Compound & Space group & Case & Functional & Result & measured \\
\hline
Pt$_3$Cu$_2$Zn & Immm & - & DFT-r2SCAN & atomic volume 13.7 A^3/atom & - \\
threefold vacancy beside La and Mg in polar HfO2 at Δμ(O) = −2 eV & - & - & r2SCAN (Freysoldt) & thermal trap depth (1st electron) 1.06 eV; U value of the defect 0.891 eV; binding energy 3.10 eV & - \\
H–Si(O)(O)–CH$_2$–Si–H dimer at a strain of +0.5% & - & - & DFT-PBE & strain plus steric repulsion energy 0.65 eV per dimer; IE 4.05 eV & - \\
ScPt$_3$B & P4mm & - & DFT-r2SCAN & heat of formation -0.90 eV atom⁻¹ & - \\
Ti$_2$TcCo & Fm$\bar{3}$m & - & DFT-r2SCAN & largest atomic magnetic moment 1.00 μB; magnetization 0.00 T; modulus of the electron spin polarization P(E$_F$) 0.0 %; energy of the lowest non-ferromagnetic order relative to the ferromagnetic state -27 meV per magnetic atom & - \\
cubic Laves phase LaPt$_2$ & - & (1 0 0) face & DFT-PBE & electron work function 3.03 eV & - \\
YPt$_3$S$_4$ & Pm$\bar{3}$n & (2 1 1) face & r2SCAN+rVV10 & surface energy σ 1.03 J m⁻² & - \\
ScAlCO & P3m1 & - & r2SCAN+rVV10 & atomic volume 11.6 A^3/atom & ScAlCO (R-3m): volume = 11.55 Å³/atom (293 K, diffraction) \\
Ag2WSe4 & I-42m & (001) surface & r2SCAN+rVV10 & semi-local DFT electron affinity (EA) 4.31 eV; semilocal ionization energy 5.39 eV & - \\
GaN: the GaN(10−10) surface with 2 Cl and 1 H added, structure d99123 & - & - & DFT-r2SCAN & total energy change from the initial state -0.27 eV & - \\
TiTeSe & P3m1 & - & optB86b-vdW & net magnetic moment μ 0.00 μB per atom & - \\
ScMg$_2$Al$_{20}$ & Cmmm & - & DFT-r2SCAN & atomic volume 16.6 A^3/atom & - \\